Computed values

[HSE06] SrCu₂O₂ (I4₁/amd), temperature: 300: lattice thermal conductivity (LTC) along the highest-LTC direction, HSE06-BTE, 300 K = 2.57 W/m·K, average isotopically pure lattice thermal conductivity at 300 K (BTE, HSE06) = 2.45 W/m·K, HSE06-BTE ratio of four-phonon to total scattering for heat-conducting modes at T = 300 K = 18.5 %, phonon MFP at 50% of cumulative κ_L at 300 K from the HSE06 Boltzmann transport equation = 12.4 nm, a-axis lattice thermal conductivity at 300 K (BTE, HSE06) = 2.38 W/m·K, lattice thermal conductivity along the b axis at 300 K from the Boltzmann transport equation with HSE06 = 2.38 W/m·K
[HSE06] GePS (Pnma), temperature: 300: lattice thermal conductivity (LTC) along the highest-LTC direction, HSE06-BTE, 300 K = 29.42 W/m·K, average isotopically pure lattice thermal conductivity at 300 K (BTE, HSE06) = 14.05 W/m·K, HSE06-BTE ratio of four-phonon to total scattering for heat-conducting modes at T = 300 K = 10.2 %, phonon MFP at 50% of cumulative κ_L at 300 K from the HSE06 Boltzmann transport equation = 51.8 nm, a-axis lattice thermal conductivity at 300 K (BTE, HSE06) = 5.76 W/m·K, lattice thermal conductivity along the b axis at 300 K from the Boltzmann transport equation with HSE06 = 29.42 W/m·K
[HSE06] GeSiO₄ (Cmmm), temperature: 300: lattice thermal conductivity (LTC) along the highest-LTC direction, HSE06-BTE, 300 K = 70.03 W/m·K, average isotopically pure lattice thermal conductivity at 300 K (BTE, HSE06) = 56.03 W/m·K, HSE06-BTE ratio of four-phonon to total scattering for heat-conducting modes at T = 300 K = 2.4 %, phonon MFP at 50% of cumulative κ_L at 300 K from the HSE06 Boltzmann transport equation = 65.0 nm, a-axis lattice thermal conductivity at 300 K (BTE, HSE06) = 49.25 W/m·K, lattice thermal conductivity along the b axis at 300 K from the Boltzmann transport equation with HSE06 = 41.56 W/m·K
[HSE06] CoAl(BO₃)₂ (R3̄), temperature: 300: lattice thermal conductivity (LTC) along the highest-LTC direction, HSE06-BTE, 300 K = 49.69 W/m·K, average isotopically pure lattice thermal conductivity at 300 K (BTE, HSE06) = 46.88 W/m·K, HSE06-BTE ratio of four-phonon to total scattering for heat-conducting modes at T = 300 K = 2.0 %, phonon MFP at 50% of cumulative κ_L at 300 K from the HSE06 Boltzmann transport equation = 63.0 nm, a-axis lattice thermal conductivity at 300 K (BTE, HSE06) = 49.69 W/m·K, lattice thermal conductivity along the b axis at 300 K from the Boltzmann transport equation with HSE06 = 49.69 W/m·K
[HSE06] CaSiTeO₆ (P6₃22): lattice thermal conductivity (LTC) along the highest-LTC direction, HSE06-BTE, 300 K = 20.38 W/m·K
[HSE06] Pd₂Ga₂O₇ (P2/m): lattice thermal conductivity (LTC) along the highest-LTC direction, HSE06-BTE, 300 K = 17.06 W/m·K
[HSE06] NaLuF4 (P3), temperature: 300: lattice thermal conductivity (LTC) along the highest-LTC direction, HSE06-BTE, 300 K = 2.15 W/m·K, average isotopically pure lattice thermal conductivity at 300 K (BTE, HSE06) = 1.98 W/m·K, HSE06-BTE ratio of four-phonon to total scattering for heat-conducting modes at T = 300 K = 6.0 %, phonon MFP at 50% of cumulative κ_L at 300 K from the HSE06 Boltzmann transport equation = 13.5 nm, a-axis lattice thermal conductivity at 300 K (BTE, HSE06) = 1.90 W/m·K, lattice thermal conductivity along the b axis at 300 K from the Boltzmann transport equation with HSE06 = 1.90 W/m·K
[HSE06] ScGaTeO₆ (P4₂nm), temperature: 300: lattice thermal conductivity (LTC) along the highest-LTC direction, HSE06-BTE, 300 K = 14.91 W/m·K, average isotopically pure lattice thermal conductivity at 300 K (BTE, HSE06) = 14.41 W/m·K, HSE06-BTE ratio of four-phonon to total scattering for heat-conducting modes at T = 300 K = 3.3 %, phonon MFP at 50% of cumulative κ_L at 300 K from the HSE06 Boltzmann transport equation = 57.0 nm, a-axis lattice thermal conductivity at 300 K (BTE, HSE06) = 13.88 W/m·K, lattice thermal conductivity along the b axis at 300 K from the Boltzmann transport equation with HSE06 = 13.88 W/m·K
[HSE06] Pt₂Ga₂O₇ (C2/m), temperature: 300: lattice thermal conductivity (LTC) along the highest-LTC direction, HSE06-BTE, 300 K = 50.54 W/m·K, average isotopically pure lattice thermal conductivity at 300 K (BTE, HSE06) = 23.46 W/m·K, HSE06-BTE ratio of four-phonon to total scattering for heat-conducting modes at T = 300 K = 5.0 %, phonon MFP at 50% of cumulative κ_L at 300 K from the HSE06 Boltzmann transport equation = 82.3 nm, a-axis lattice thermal conductivity at 300 K (BTE, HSE06) = 3.86 W/m·K, lattice thermal conductivity along the b axis at 300 K from the Boltzmann transport equation with HSE06 = 50.54 W/m·K
[HSE06] half-Heusler ScNiSb, temperature: 300: lattice thermal conductivity (LTC) along the highest-LTC direction, HSE06-BTE, 300 K = 14.43 W/m·K, average isotopically pure lattice thermal conductivity at 300 K (BTE, HSE06) = 14.94 W/m·K, HSE06-BTE ratio of four-phonon to total scattering for heat-conducting modes at T = 300 K = 4.0 %, phonon MFP at 50% of cumulative κ_L at 300 K from the HSE06 Boltzmann transport equation = 43.6 nm, a-axis lattice thermal conductivity at 300 K (BTE, HSE06) = 14.43 W/m·K, lattice thermal conductivity along the b axis at 300 K from the Boltzmann transport equation with HSE06 = 14.43 W/m·K; vs observed: thermal conductivity = 8.1 W/(m K) (295 K, measured total)
[HSE06] KTl2Pt2Ir3Te10 (C2/m), temperature: 300 (remark: k-mesh untested): lattice thermal conductivity (LTC) along the highest-LTC direction, HSE06-BTE, 300 K = 1.16 W/m·K, average isotopically pure lattice thermal conductivity at 300 K (BTE, HSE06) = 0.77 W/m·K, a-axis lattice thermal conductivity at 300 K (BTE, HSE06) = 1.16 W/m·K, lattice thermal conductivity along the b axis at 300 K from the Boltzmann transport equation with HSE06 = 1.00 W/m·K, lattice thermal conductivity along the c axis at 300 K (BTE, HSE06) = 0.37 W/m·K
[HSE06] spinel Cu₂GeO₄ (I4₁/amd), temperature: 300 (remark: without scattering by spins): lattice thermal conductivity (LTC) along the highest-LTC direction, HSE06-BTE, 300 K = 30.28 W/m·K, average isotopically pure lattice thermal conductivity at 300 K (BTE, HSE06) = 22.76 W/m·K, a-axis lattice thermal conductivity at 300 K (BTE, HSE06) = 30.28 W/m·K, lattice thermal conductivity along the b axis at 300 K from the Boltzmann transport equation with HSE06 = 30.28 W/m·K, lattice thermal conductivity along the c axis at 300 K (BTE, HSE06) = 6.21 W/m·K
[HSE06] TmCuO₂ (R3̄m), temperature: 300: lattice thermal conductivity (LTC) along the highest-LTC direction, HSE06-BTE, 300 K = 35.89 W/m·K, average isotopically pure lattice thermal conductivity at 300 K (BTE, HSE06) = 28.22 W/m·K, HSE06-BTE ratio of four-phonon to total scattering for heat-conducting modes at T = 300 K = 8.5 %, phonon MFP at 50% of cumulative κ_L at 300 K from the HSE06 Boltzmann transport equation = 222.6 nm, a-axis lattice thermal conductivity at 300 K (BTE, HSE06) = 23.88 W/m·K, lattice thermal conductivity along the b axis at 300 K from the Boltzmann transport equation with HSE06 = 23.88 W/m·K
[HSE06] MgTe (F-43m), temperature: 300: lattice thermal conductivity (LTC) along the highest-LTC direction, HSE06-BTE, 300 K = 17.80 W/m·K, average isotopically pure lattice thermal conductivity at 300 K (BTE, HSE06) = 18.76 W/m·K, HSE06-BTE ratio of four-phonon to total scattering for heat-conducting modes at T = 300 K = 19.2 %, phonon MFP at 50% of cumulative κ_L at 300 K from the HSE06 Boltzmann transport equation = 142.6 nm, a-axis lattice thermal conductivity at 300 K (BTE, HSE06) = 17.80 W/m·K, lattice thermal conductivity along the b axis at 300 K from the Boltzmann transport equation with HSE06 = 17.80 W/m·K
[HSE06] 3R-CuRhO₂, temperature: 300: lattice thermal conductivity (LTC) along the highest-LTC direction, HSE06-BTE, 300 K = 113.09 W/m·K, average isotopically pure lattice thermal conductivity at 300 K (BTE, HSE06) = 112.47 W/m·K, HSE06-BTE ratio of four-phonon to total scattering for heat-conducting modes at T = 300 K = 14.2 %, phonon MFP at 50% of cumulative κ_L at 300 K from the HSE06 Boltzmann transport equation = 135.7 nm, a-axis lattice thermal conductivity at 300 K (BTE, HSE06) = 113.09 W/m·K, lattice thermal conductivity along the b axis at 300 K from the Boltzmann transport equation with HSE06 = 113.09 W/m·K
[HSE06] Be₂AlVO₆ (P1̄), temperature: 300, grain: 20: lattice thermal conductivity (LTC) along the highest-LTC direction, HSE06-BTE, 300 K = 17.45 W/m·K, average isotopically pure lattice thermal conductivity at 300 K (BTE, HSE06) = 14.10 W/m·K, HSE06-BTE ratio of four-phonon to total scattering for heat-conducting modes at T = 300 K = 3.1 %, phonon MFP at 50% of cumulative κ_L at 300 K from the HSE06 Boltzmann transport equation = 53.0 nm, a-axis lattice thermal conductivity at 300 K (BTE, HSE06) = 14.18 W/m·K, lattice thermal conductivity along the b axis at 300 K from the Boltzmann transport equation with HSE06 = 17.44 W/m·K
[HSE06] Na₄Tl₄Al₆Si₆O₂₄BrF (P2): lattice thermal conductivity (LTC) along the highest-LTC direction, HSE06-BTE, 300 K = 1.02 W/m·K
[HSE06] SrV₄O₉ (P4/n), temperature: 300 (remark: without scattering by spins): lattice thermal conductivity (LTC) along the highest-LTC direction, HSE06-BTE, 300 K = 7.77 W/m·K, average isotopically pure lattice thermal conductivity at 300 K (BTE, HSE06) = 6.19 W/m·K, a-axis lattice thermal conductivity at 300 K (BTE, HSE06) = 7.77 W/m·K, lattice thermal conductivity along the b axis at 300 K from the Boltzmann transport equation with HSE06 = 7.77 W/m·K, lattice thermal conductivity along the c axis at 300 K (BTE, HSE06) = 2.94 W/m·K
[HSE06] Rh2TeO6 (P42/mnm): lattice thermal conductivity (LTC) along the highest-LTC direction, HSE06-BTE, 300 K = 44.18 W/m·K
[HSE06] VFeCoBe (F4̄3m), temperature: 300: lattice thermal conductivity (LTC) along the highest-LTC direction, HSE06-BTE, 300 K = 83.17 W/m·K, average isotopically pure lattice thermal conductivity at 300 K (BTE, HSE06) = 84.55 W/m·K, HSE06-BTE ratio of four-phonon to total scattering for heat-conducting modes at T = 300 K = 3.0 %, phonon MFP at 50% of cumulative κ_L at 300 K from the HSE06 Boltzmann transport equation = 114.1 nm, a-axis lattice thermal conductivity at 300 K (BTE, HSE06) = 83.17 W/m·K, lattice thermal conductivity along the b axis at 300 K from the Boltzmann transport equation with HSE06 = 83.17 W/m·K
[HSE06] Mg₄SiS₆ (Cc): lattice thermal conductivity (LTC) along the highest-LTC direction, HSE06-BTE, 300 K = 1.53 W/m·K
[HSE06] Mg₃VO₄ (Cmmm), temperature: 300, grain: 20 (remark: without scattering by spins): lattice thermal conductivity (LTC) along the highest-LTC direction, HSE06-BTE, 300 K = 33.86 W/m·K, average isotopically pure lattice thermal conductivity at 300 K (BTE, HSE06) = 31.68 W/m·K, a-axis lattice thermal conductivity at 300 K (BTE, HSE06) = 26.79 W/m·K, lattice thermal conductivity along the b axis at 300 K from the Boltzmann transport equation with HSE06 = 29.68 W/m·K, lattice thermal conductivity along the c axis at 300 K (BTE, HSE06) = 33.86 W/m·K
[HSE06] Be₂AlPN₄ (Pc): lattice thermal conductivity (LTC) along the highest-LTC direction, HSE06-BTE, 300 K = 95.31 W/m·K
[HSE06] GaAl3N4 (R3m), temperature: 300, grain: 20: lattice thermal conductivity (LTC) along the highest-LTC direction, HSE06-BTE, 300 K = 162.74 W/m·K, average isotopically pure lattice thermal conductivity at 300 K (BTE, HSE06) = 136.68 W/m·K, HSE06-BTE ratio of four-phonon to total scattering for heat-conducting modes at T = 300 K = 2.0 %, phonon MFP at 50% of cumulative κ_L at 300 K from the HSE06 Boltzmann transport equation = 129.1 nm, a-axis lattice thermal conductivity at 300 K (BTE, HSE06) = 162.74 W/m·K, lattice thermal conductivity along the b axis at 300 K from the Boltzmann transport equation with HSE06 = 162.74 W/m·K
[HSE06] BeSiO₃ (Cc), temperature: 300, grain: 20: lattice thermal conductivity (LTC) along the highest-LTC direction, HSE06-BTE, 300 K = 32.75 W/m·K, average isotopically pure lattice thermal conductivity at 300 K (BTE, HSE06) = 25.78 W/m·K, HSE06-BTE ratio of four-phonon to total scattering for heat-conducting modes at T = 300 K = 7.6 %, phonon MFP at 50% of cumulative κ_L at 300 K from the HSE06 Boltzmann transport equation = 69.9 nm, a-axis lattice thermal conductivity at 300 K (BTE, HSE06) = 27.23 W/m·K, lattice thermal conductivity along the b axis at 300 K from the Boltzmann transport equation with HSE06 = 20.99 W/m·K
[HSE06] SnGe₂O₆ (P3̄1m), temperature: 300: lattice thermal conductivity (LTC) along the highest-LTC direction, HSE06-BTE, 300 K = 30.81 W/m·K, average isotopically pure lattice thermal conductivity at 300 K (BTE, HSE06) = 31.33 W/m·K, HSE06-BTE ratio of four-phonon to total scattering for heat-conducting modes at T = 300 K = 1.8 %, phonon MFP at 50% of cumulative κ_L at 300 K from the HSE06 Boltzmann transport equation = 110.3 nm, a-axis lattice thermal conductivity at 300 K (BTE, HSE06) = 29.81 W/m·K, lattice thermal conductivity along the b axis at 300 K from the Boltzmann transport equation with HSE06 = 29.81 W/m·K
[HSE06] PbSnIr2O6 (P63/m), temperature: 300: lattice thermal conductivity (LTC) along the highest-LTC direction, HSE06-BTE, 300 K = 15.23 W/m·K, average isotopically pure lattice thermal conductivity at 300 K (BTE, HSE06) = 11.31 W/m·K, HSE06-BTE ratio of four-phonon to total scattering for heat-conducting modes at T = 300 K = 8.4 %, phonon MFP at 50% of cumulative κ_L at 300 K from the HSE06 Boltzmann transport equation = 22.9 nm, a-axis lattice thermal conductivity at 300 K (BTE, HSE06) = 15.23 W/m·K, lattice thermal conductivity along the b axis at 300 K from the Boltzmann transport equation with HSE06 = 15.23 W/m·K
[HSE06] Pb₄Al₆O₁₂Te (I4̄3m), temperature: 300: lattice thermal conductivity (LTC) along the highest-LTC direction, HSE06-BTE, 300 K = 1.38 W/m·K, average isotopically pure lattice thermal conductivity at 300 K (BTE, HSE06) = 1.41 W/m·K, HSE06-BTE ratio of four-phonon to total scattering for heat-conducting modes at T = 300 K = 18.3 %, phonon MFP at 50% of cumulative κ_L at 300 K from the HSE06 Boltzmann transport equation = 1.8 nm, a-axis lattice thermal conductivity at 300 K (BTE, HSE06) = 1.38 W/m·K, lattice thermal conductivity along the b axis at 300 K from the Boltzmann transport equation with HSE06 = 1.38 W/m·K
[HSE06] Ag₂CdO₄ (I4₁/amd): lattice thermal conductivity (LTC) along the highest-LTC direction, HSE06-BTE, 300 K = 22.52 W/m·K, HSE06 lattice thermal conductivity for 50 nm grains normalized to the bulk value at 300 K = 56 %
[HSE06] LiScSn₃O₈ (P6₃mc), temperature: 300: lattice thermal conductivity (LTC) along the highest-LTC direction, HSE06-BTE, 300 K = 13.68 W/m·K, average isotopically pure lattice thermal conductivity at 300 K (BTE, HSE06) = 12.55 W/m·K, HSE06-BTE ratio of four-phonon to total scattering for heat-conducting modes at T = 300 K = 3.1 %, phonon MFP at 50% of cumulative κ_L at 300 K from the HSE06 Boltzmann transport equation = 103.9 nm, a-axis lattice thermal conductivity at 300 K (BTE, HSE06) = 13.68 W/m·K, lattice thermal conductivity along the b axis at 300 K from the Boltzmann transport equation with HSE06 = 13.68 W/m·K
[HSE06] Si₄C₄O (P3̄m1), temperature: 300: lattice thermal conductivity (LTC) along the highest-LTC direction, HSE06-BTE, 300 K = 246.43 W/m·K, average isotopically pure lattice thermal conductivity at 300 K (BTE, HSE06) = 228.86 W/m·K, HSE06-BTE ratio of four-phonon to total scattering for heat-conducting modes at T = 300 K = 6.6 %, phonon MFP at 50% of cumulative κ_L at 300 K from the HSE06 Boltzmann transport equation = 287.7 nm, a-axis lattice thermal conductivity at 300 K (BTE, HSE06) = 246.43 W/m·K, lattice thermal conductivity along the b axis at 300 K from the Boltzmann transport equation with HSE06 = 246.43 W/m·K
[HSE06] β-Si3N4 (P63/m): lattice thermal conductivity (LTC) along the highest-LTC direction, HSE06-BTE, 300 K = 325.13 W/m·K